DFT results

Y3CuSiSe7 (space group P6_3) by r2SCAN -> lattice parameter a 10.31 Å, length of lattice vector c 6.035 Å; vs experiment: a = 10.269, c = 5.954 Å (single crystal, single-crystal X-ray diffraction)